Within MACE-MPA-0 (machine-learned potential), B20 CoSi (P2_13) (at 2 gigapascals) is found to have a volume of 11 Å³/atom.

Within PBEsol, TiS2 (P6_3/mmc) (at 4 gigapascals) is found to have a volume of 17 Å³/atom. As measured, TiS2 (C2/m) at ambient pressure has a volume of 39.12 Å³/atom (diffraction).

AuAg2CuIn12 (Pmm2) (at 1 GPa) was studied in PET-MAD-S 1.6 (machine-learned potential), where its volume equals 24 Å³/atom.

Y3Sc4N7 (C2/m) was studied in PBE, where its volume equals 13 Å³/atom.